First-principles data

Calculations on C28H22O2S4 (space group P21/c) (at 1 GPa) with r2SCAN+D3(BJ) yield a lattice constant a of 10.43 Å, a lattice constant b of 5.290 Å, a density of 1.561 g/cm³, a mean distance to the nearest neighbour of 1.191 Å, a shortest distance from C to its first shell of neighbours of 1.077 Å and a longest distance from C to its first shell of neighbours of 1.438 Å. In the lab, C28H22O2S4 (P21/c) shows a = 10.771, b = 5.514, c = 20.877 Å (single crystal, 293 K, single-crystal X-ray diffraction, on the paper's own axes). Calculations on R-Nb2O5 (-1.2% uniaxial strain parallel to [001]) with HSE06 yield a lattice constant a of 12.88 Å, a lattice constant b of 3.812 Å, a lattice constant c of 3.919 Å, a density of 4.590 g/cm³, a mean distance to the nearest neighbour of 1.847 Å and a shortest distance from Nb to its first shell of neighbours of 1.768 Å. Measurements on unstrained Nb2O5 (phase not stated) find a density of 4.47 g/cm³ (theoretical (fully dense)). With PBEsol, we obtain for VMnPt4Al2 (space group P4mm) a lattice constant a of 3.946 Å, a lattice constant c of 7.310 Å, a density of 13.71 g/cm³, a mean distance to the nearest neighbour of 2.682 Å, a shortest distance from Mn to its first shell of neighbours of 2.680 Å and a longest distance from Mn to its first shell of neighbours of 2.790 Å. With r2SCAN, we obtain for Al2Ti2O7 (space group C2/c) (at 12 GPa) a lattice constant a of 6.637 Å, a lattice constant b of 7.324 Å, a lattice constant c of 9.821 Å, a density of 3.841 g/cm³, a mean distance to the nearest neighbour of 1.771 Å and a shortest distance from O to its first shell of neighbours of 1.753 Å. Calculations on C12H8AgN5O3 (space group C2) (at 6 GPa) with HSE06+D3 yield a lattice constant a of 26.09 Å, a lattice constant b of 6.052 Å, a lattice constant c of 3.305 Å, a density of 2.432 g/cm³, a mean distance to the nearest neighbour of 1.188 Å and a shortest distance from Ag to its first shell of neighbours of 2.205 Å. Calculations on YGaBr6 (space group Fm-3m) with r2SCAN yield a lattice constant a of 10.62 Å, a density of 3.541 g/cm³ and a mean distance to the nearest neighbour of 2.564 Å. With r2SCAN, we obtain for LiMgLa2Ru2Si4 (space group C222) (under biaxial strain of +3% in the (001) plane) a lattice constant a of 6.127 Å, a lattice constant b of 10.73 Å, a lattice constant c of 5.813 Å, a density of 5.417 g/cm³, a mean distance to the nearest neighbour of 2.613 Å and a shortest distance from Mg to its first shell of neighbours of 2.560 Å. With HSE06, we obtain for brownmillerite Ca2Al2O5 a lattice constant a of 14.38 Å, a lattice constant b of 5.414 Å, a lattice constant c of 5.235 Å, a density of 3.490 g/cm³, a mean distance to the nearest neighbour of 1.924 Å and a shortest distance from O to its first shell of neighbours of 1.747 Å. Measurements on it find a = 14.469 Å (powder, Rietveld refinement, on the paper's own axes) and a density of 3480 kg/m³ (orthorhombic, prepared at 2500 MPa, X-ray density). With r2SCAN+D3(BJ), we obtain for HfTiTe4 (space group P2/m) a lattice constant a of 6.651 Å, a lattice constant b of 3.879 Å, a lattice constant c of 6.722 Å, a density of 7.055 g/cm³ and a mean distance to the nearest neighbour of 2.801 Å. In the lab, it shows c = 6.578 Å (X-ray diffraction, on the paper's own axes). With r2SCAN, we obtain for CdTl4P4Se (space group R3m) (+2.4% uniaxial strain parallel to [1-100]) a lattice constant a of 4.350 Å, a lattice constant c of 52.46 Å, a density of 6.675 g/cm³, a mean distance to the nearest neighbour of 2.608 Å, a shortest distance from Cd to its first shell of neighbours of 2.533 Å and a longest distance from Cd to its first shell of neighbours of 2.694 Å. With r2SCAN, we obtain for Sr3Zn (space group P4/mmm) (under biaxial strain of +2% in the (001) plane) a lattice constant a of 4.082 Å, a lattice constant c of 10.25 Å, a density of 3.191 g/cm³, a mean distance to the nearest neighbour of 3.584 Å, a shortest distance from Zn to its first shell of neighbours of 3.417 Å and a longest distance from Zn to its first shell of neighbours of 3.417 Å. With r2SCAN, we obtain for ZrTi6C2N5 (space group Cm) (-3% uniaxial strain parallel to [010]) a lattice constant a of 9.746 Å, a lattice constant b of 4.186 Å, a lattice constant c of 6.907 Å, a density of 5.627 g/cm³, a mean distance to the nearest neighbour of 2.091 Å and a shortest distance from Ti to its first shell of neighbours of 2.074 Å.